## In3GaP4 (Pm)
mBJ results
computed VBM–CBM gap: 1.48 eV
expt.: In0.75Ga0.25P (P63mc): band gap 1.6 eV (nanostructure, 10 K, photoluminescence assigned to band-to-band emission)

## tetragonal Ge3SnS2Te2 (P4/mmm, No. 123)
DFT-PBEsol results
average volume per atom: 24.2 Å³/atom